Pd₄ZrCaP₄ (C2/m), biaxial ε_∥ = +1%, (100) plane; PW91; calculated band gap: 0.00 eV
ZrHf₂S₆ (C2/m), +1% biaxial strain parallel to (001), zero out-of-plane strain; PBE+D3(BJ); calculated band gap: 0.84 eV
CuLiO (C2/c), external pressure of 2.5 GPa; hybrid DFT (HSE06); calculated band gap: 1.39 eV
4H-SnS₂; PBEsol+SOC; calculated band gap: 0.97 eV; vs expt.: band gap 2.22 eV (4-layer polytype, optical absorption)
Al₄PtCo₂ (Cm), in the Co₂NiAl₄ lattice; r2SCAN+rVV10; calculated band gap: 0.00 eV
ordered ZnSe₀.₅Te₀.₅ (Pm); DFT (PBE); calculated band gap: 1.02 eV; vs expt.: ZnSe0.5Te0.5 (alloy, F-43m): band gap 2.12 eV
AlCaLiF₆ (P312); HSE06@PBE; calculated band gap: 10.14 eV; vs expt.: AlCaLiF6 (Li2ZrF6 type, P-31c): band gap 12.65 eV
ordered Ga₀.₅Al₀.₅N (P4/mmm); DFT (PBEsol); calculated band gap: 1.05 eV
AlInO₃ (Pm3̄m), in the LaAlO₃ lattice; DFT (LDA); calculated band gap: 0.00 eV
2H-SiC (P6₃mc); hybrid DFT (HSE06); calculated band gap: 3.32 eV; vs expt.: band gap 3.2 eV (2H)
ordered W₀.₅Mo₀.₅Te₂ (P3̄m1), biaxial ε_∥ = -0.8%, (0001) plane; DFT (LDA); calculated band gap: 0.67 eV
Co₃Th (R3̄m), biaxial ε_∥ = +0.5%, (0001) plane; DFT (PBEsol); calculated band gap: 0.00 eV
ordered ZrS₀.₅Se₁.₅ (C2), in the Sn₂SSe₃ lattice; HSE06@PBE; calculated band gap: 2.29 eV
MoO₃-II (P2₁/m); rev-vdW-DF2; calculated band gap: 1.76 eV; vs expt.: MoO3 (orthorhombic alpha-MoO3, Pnma): band gap 3.2 eV
PtCu2Al2 (R3m); DFT (LDA); calculated band gap: 0.00 eV
Ni2GeSi (Pmc21), -1.5% uniaxial strain along [010], other dimensions held; DFT (LDA); calculated band gap: 0.00 eV